Compound; Symmetry; Case; Functional; Result; experimental value
WMoN2; P3m1; +1.2% biaxial strain in the (0001) plane; PBE; "unit-cell parameter a 2.970 Å; unit cell dimension c 18.89 Å; D_calc 10.62 g/cm³; average nearest-neighbor distance 1.989 Å; shortest bond length from Mo to its first coordination sphere 1.978 Å; longest Mo–neighbour distance in the first coordination sphere 2.065 Å"; -
B6N5P; P-6m2; -; PBE+D3(BJ); "unit-cell parameter a 2.651 Å; unit cell dimension c 20.02 Å; D_calc 2.260 g/cm³; average nearest-neighbor distance 1.531 Å"; -
Al3La3N2O6; Cm; -; PBEsol; "unit-cell parameter a 12.15 Å; unit-cell edge length b 5.845 Å; unit cell dimension c 7.157 Å; D_calc 4.948 g/cm³; average nearest-neighbor distance 1.914 Å; β (conventional cell) 124.8 deg"; -
SnCd2SiO6; R3; -; PBEsol; "unit-cell parameter a 5.228 Å; unit cell dimension c 14.80 Å; D_calc 6.648 g/cm³; average nearest-neighbor distance 1.922 Å; shortest bond length from O to its first coordination sphere 1.802 Å; longest O–neighbour distance in the first coordination sphere 2.190 Å"; -
Ag5FCl4; I4/mmm; -; PBEsol; "unit-cell parameter a 8.867 Å; unit cell dimension c 5.200 Å; D_calc 5.688 g/cm³; average nearest-neighbor distance 2.511 Å; shortest bond length from F to its first coordination sphere 2.420 Å; longest F–neighbour distance in the first coordination sphere 2.600 Å"; -
orthorhombic palladium disulfide; Pbca; under biaxial strain of -0.5% in the (001) plane; rev-vdW-DF2; "unit-cell parameter a 5.488 Å; unit-cell edge length b 5.563 Å; unit cell dimension c 7.452 Å; D_calc 4.979 g/cm³; average nearest-neighbor distance 2.181 Å; shortest bond length from S to its first coordination sphere 2.104 Å"; "PdS2 (Pbca): a = 5.46, b = 5.541, c = 7.531 Å (powder, on the paper's own axes); unstrained PdS2 (Pbca): density 4.75 g/cm³"
PdTa2S6; -; free-standing 2D crystal; LDA; "unit-cell parameter a 3.210 Å; unit-cell edge length b 17.87 Å; average nearest-neighbor distance 2.379 Å; vertical distance between the top and bottom atoms 3.648 Å; shortest bond length from S to its first coordination sphere 2.314 Å; longest S–neighbour distance in the first coordination sphere 2.573 Å"; -
Ti2MnMgO6; R3; -; PBE; "unit-cell parameter a 5.127 Å; unit cell dimension c 14.13 Å; D_calc 4.197 g/cm³; average nearest-neighbor distance 1.926 Å"; -
Ga8Te2Se5S; P3m1; -; PBE+D3(BJ); "unit-cell parameter a 3.836 Å; unit cell dimension c 32.09 Å; D_calc 5.034 g/cm³; average nearest-neighbor distance 2.482 Å; shortest bond length from Ga to its first coordination sphere 2.421 Å; longest Ga–neighbour distance in the first coordination sphere 2.617 Å"; -
W2ZrN3; I4/mmm; -; r²SCAN; "unit-cell parameter a 3.118 Å; unit cell dimension c 13.23 Å; D_calc 12.94 g/cm³; average nearest-neighbor distance 2.139 Å"; -
Mn3PrSr2O9; C2/c; -; PBE+U; "unit-cell parameter a 9.566 Å; unit-cell edge length b 5.538 Å; unit cell dimension c 13.34 Å; β (conventional cell) 90.10 deg"; -
Ba8Sb4OH2; I4/mmm; under biaxial strain of +2.4% in the (001) plane; PBEsol; "unit-cell parameter a 5.300 Å; unit cell dimension c 37.07 Å; D_calc 5.114 g/cm³; average nearest-neighbor distance 2.915 Å; shortest bond length from Sb to its first coordination sphere 3.368 Å; longest Sb–neighbour distance in the first coordination sphere 4.177 Å"; unstrained Ba8Sb4OH2 (I4/mmm): a = 5.153, c = 37.917 Å (X-ray diffraction)
zinc blende Sn0.5Ge0.5; -; -; LDA; "unit-cell parameter a 6.057 Å; D_calc 5.718 g/cm³; average nearest-neighbor distance 2.623 Å"; -
NbZrHfN3; Imm2; under biaxial strain of -0.8% in the (001) plane; PBE; "unit-cell parameter a 3.169 Å; unit-cell edge length b 4.462 Å; unit cell dimension c 9.692 Å; D_calc 9.806 g/cm³; average nearest-neighbor distance 2.224 Å; shortest bond length from Hf to its first coordination sphere 2.207 Å"; -
Al3Hf3C5; P6_3/mmc; under biaxial strain of -0.5% in the (0001) plane; PBE; "unit-cell parameter a 3.312 Å; unit cell dimension c 27.55 Å; D_calc 8.585 g/cm³; average nearest-neighbor distance 2.129 Å; shortest bond length from Hf to its first coordination sphere 2.275 Å; longest Hf–neighbour distance in the first coordination sphere 2.459 Å"; -
ordered InP0.8As0.2; Cm; -; r²SCAN; "unit-cell parameter a 13.94 Å; unit-cell edge length b 4.205 Å; unit cell dimension c 10.30 Å; D_calc 4.885 g/cm³; average nearest-neighbor distance 2.565 Å; β (conventional cell) 119.5 deg"; -
Mg3PAs; Pmm2; -; PBEsol; "unit-cell parameter a 4.231 Å; unit-cell edge length b 4.334 Å; unit cell dimension c 6.199 Å; D_calc 2.612 g/cm³; average nearest-neighbor distance 2.608 Å; shortest bond length from As to its first coordination sphere 2.642 Å"; -
Ag3CoV3O8; P-1; -; PBE+U; "unit-cell parameter a 6.080 Å; unit-cell edge length b 6.081 Å; unit cell dimension c 7.160 Å"; -
L12 Ag3In; Pm-3m; -; LDA; "unit-cell parameter a 4.090 Å; D_calc 10.64 g/cm³; average nearest-neighbor distance 2.892 Å"; a = 4.144 Å (diffraction)
WSnS4; Imma; under biaxial strain of +1.5% in the (001) plane; PBE; "unit-cell parameter a 6.877 Å; unit-cell edge length b 7.894 Å; unit cell dimension c 10.74 Å; D_calc 4.909 g/cm³; average nearest-neighbor distance 2.447 Å; shortest bond length from S to its first coordination sphere 2.375 Å"; -
ordered Hf0.25Zr0.75O2; I-42m; under biaxial strain of -1.2% in the (001) plane; PBE; "unit-cell parameter a 5.048 Å; unit cell dimension c 10.60 Å; D_calc 7.132 g/cm³; average nearest-neighbor distance 2.057 Å; shortest bond length from Hf to its first coordination sphere 2.047 Å; longest Hf–neighbour distance in the first coordination sphere 2.047 Å"; -
ordered W5Ge0.5Si2.5; Fmm2; +1.2% uniaxial strain parallel to [010]; PBEsol; "unit-cell parameter a 4.922 Å; unit-cell edge length b 13.76 Å; unit cell dimension c 13.61 Å; D_calc 14.78 g/cm³; average nearest-neighbor distance 2.514 Å; shortest bond length from Si to its first coordination sphere 2.461 Å"; -
GaIn2As3; P6_3mc; under biaxial strain of +1% in the (0001) plane; PBE; "unit-cell parameter a 4.306 Å; unit cell dimension c 21.02 Å; D_calc 5.156 g/cm³; average nearest-neighbor distance 2.598 Å; shortest bond length from As to its first coordination sphere 2.507 Å; longest As–neighbour distance in the first coordination sphere 2.690 Å"; -
BiSb3S3Te3; -; sheet; PBE; "unit-cell parameter a 4.143 Å; unit-cell edge length b 7.172 Å; average nearest-neighbor distance 2.853 Å; vertical distance between the top and bottom atoms 7.181 Å; shortest bond length from Bi to its first coordination sphere 2.843 Å; longest Bi–neighbour distance in the first coordination sphere 3.147 Å"; -